Calculated properties

compound & symmetry & system & experiment & theory & remark & result \\
\hline
In$_{2}$Au$_{2}$Sn & P$\bar{3}$m1 & - & - & MACE-MPA-0 (machine-learned potential) & - & bulk modulus 46 GPa \\
W3Ta4Mo5 & Imm2 & - & - & DFT-HSE06 & - & transverse speed of sound in a polycrystal 2.657 km/s; elastic Debye temperature 350.3 K \\
ordered Ba$_{0.5}$Ca$_{0.5}$O & P6$_{3}$/mmc & - & - & N12 & without LO-TO splitting & highest zone-center phonon frequency 490 cm-1 \\
ReMoS$_{3}$Te & P3m1 & - & - & optB88-vdW & - & lowest optical phonon at the zone centre (negative if imaginary) 25.54 cm⁻¹ \\
Ca$_{2}$RhCuN & P4/mmm & - & - & DFT-PBEsol & - & formation energy -0.46 eV/atom \\
zinc metavanadate (ZnV$_{2}$O$_{6}$) & C2 & - & ZnV2O6 (C2/m): band gap = 2.09 eV (powder, diffuse reflectance) & B3LYP & doubtful: a label or description may not fit the structure that was computed & theoretical band gap 4.38 eV \\
MgCdZn$_{2}$Te$_{3}$S & Cm & - & - & DFT-PBEsol & - & mean electron effective mass 0.13 m_e \\
Cd$_{4}$MgSeTe$_{4}$ & R3m & - & - & DFT-PBEsol & - & hole mass (harmonic mean over directions) 0.190 m_e \\
A15 Nb$_{3}$Pt & Pm$\bar{3}$n & - & - & vdW-DF3-opt1 & doubtful: it includes the strain energy of another functional's geometry & formation energy -0.41 eV/atom \\
K$_{2}$SnBr$_{4}$ & C2/m & - & - & TPSS & - & mean electron effective mass 0.67 m_e \\
RbAlSbH & P3m1 & - & - & DFT-r2SCAN & - & volume 26.8 Å³/atom \\
NaH$_{2}$SI & Pmma & - & - & mBEEF & - & theoretical band gap 4.50 eV \\
AgAlSnS$_{4}$ & I$\bar{4}$ & +1.6% (001) biaxial strain, out-of-plane dimension fixed & - & DFT-HSE06 & - & theoretical band gap 2.69 eV \\
VNi & P4/mmm & - & - & WC+SOC & - & theoretical band gap 0.00 eV \\
2H-stannic sulfide & P$\bar{3}$m1 & - & SnS2 (P-3m1): thermal conductivity = 3.45 W/(m K) (nanostructure, 16 nm, in the basal plane, 295 K, microfabricated thermoelectric measurement platform) & PET-MAD-S 1.6+D3(BJ) (machine-learned potential) & - & lowest optical phonon at the zone centre (negative if imaginary) 203.1 cm⁻¹; mean lattice thermal conductivity at 300 K 10.23 W/(m K); lattice thermal conductivity across the c axis at 300 K 14.32 W/(m K); lattice thermal conductivity along the c axis at 300 K 2.053 W/(m K); mean lattice thermal conductivity at 300 K with a single isotope of each element 10.46 W/(m K) \\
MgB2GeO6 & R-3 & - & - & DFT-r2SCAN & - & hole mass (harmonic mean over directions) 1.446 m_e \\